DFT results

In experiments on Cr4CuFeS8 (F-43m), the volume is 17.36 Å³/atom (diffraction).
Q: What does MACE-MPA-0 (machine-learned potential) give for spinel Cr4CuFeS8?
A: The mean atomic volume is 17 Å³/atom.

Task: estimate the PBE result for AsEuPZn2 (space group P3m1).
Answer: mean atomic volume 21 Å³/atom

Task: estimate the PBE result for Cr3GaB4 (space group Pmmm).
Answer: mean atomic volume 9 Å³/atom

Q: What does GFN1-xTB (tight binding) give for As3In5P2 (space group R3m) (+0.75% biaxial strain in the (11-20) plane)?
A: The mean atomic volume is 28 Å³/atom.